Computed values

Task: estimate the r²SCAN result for TaRu3 in P-6m2, No. 187.
Answer: net magnetization 0.00 μ_B/atom

Q: What does r²SCAN give for Sr2SiTe2Se2 in P21/m, No. 11?
A: The net magnetization is 0.00 μ_B/atom.

Q: What does HSE06 give for SrIn2As2 in P63/mmc, No. 194?
A: The net magnetization is 0.00 μ_B/atom.

Q: What does r²SCAN give for Sc8As4Se3 in C2/m, No. 12?
A: The net magnetization is 0.00 μ_B/atom.

Task: estimate the r²SCAN result for MnCo5Ga6 in Immm, No. 71.
Answer: net magnetization 0.00 μ_B/atom

Task: estimate the r²SCAN result for Sr2YOsO6 in P21/c.
Answer: net magnetization 0.00 μ_B/atom

Q: What does r2SCAN+rVV10 give for Rb4OI in P4/nmm?
A: The net magnetization is 0.00 μ_B/atom.

Q: What does r²SCAN give for Zr48Si15As in P1, No. 1?
A: The net magnetization is 0.00 μ_B/atom.

Task: estimate the r²SCAN result for LaPdIn2 in Cmcm, No. 63.
Answer: net magnetization 0.00 μ_B/atom

Task: estimate the r²SCAN result for Y16SnRu15O48 in P-1, No. 2 (remark: the magnetic order is undecided).
Answer: net magnetization 0.17 μ_B/atom

Task: estimate the r²SCAN result for Ca2IrSi in P21/m, No. 11.
Answer: net magnetization 0.00 μ_B/atom

Q: What does r²SCAN give for α-MnAs in P63/mmc?
A: The net magnetization is 1.83 μ_B/atom.
When MnAs (P63/mmc) is measured, the saturation moment per atom is 1.8 μB (polycrystal, 2 K, SQUID magnetometry).

Task: estimate the r²SCAN result for La2Ni2Si2C in C2/m, No. 12.
Answer: net magnetization 0.00 μ_B/atom

Q: What does r2SCAN+rVV10 give for CrSeCl in Pmmn, No. 59 (remark: the magnetic order is undecided)?
A: The net magnetization is 1.00 μ_B/atom.

Task: estimate the r²SCAN result for MnPt5Ge in P4/mmm, No. 123.
Answer: net magnetization 0.63 μ_B/atom

Task: estimate the r²SCAN result for BaZrF6 in Cmme.
Answer: net magnetization 0.00 μ_B/atom

Q: What does r2SCAN+rVV10 give for VSe5 in C2/m, No. 12?
A: The net magnetization is 0.00 μ_B/atom.

Q: What does PBEsol give for Sc4IrIn3 in P4/mmm, No. 123 (remark: the magnetic order is undecided)?
A: The net magnetization is 0.00 μ_B/atom.

Task: estimate the r2SCAN+rVV10 result for Cu2GeSeS2 in Imm2, No. 44.
Answer: net magnetization 0.00 μ_B/atom

Task: estimate the r²SCAN result for CuRuO4 in Cmmm, No. 65.
Answer: net magnetization 0.00 μ_B/atom

Q: What does r2SCAN0 give for Ba11Sr4CdO16 in I4/mmm, No. 139?
A: The net magnetization is 0.00 μ_B/atom.

Task: estimate the r2SCAN+rVV10 result for Lu4SiS3 in I4/mmm.
Answer: net magnetization 0.00 μ_B/atom

Task: estimate the r2SCAN+U result for AgTaWO6 in Ima2, No. 46.
Answer: net magnetization 0.00 μ_B/atom

Task: estimate the r2SCAN+rVV10 result for hemimorphite (Zn4Si2O7(OH)2·H2O).
Answer: net magnetization 0.00 μ_B/atom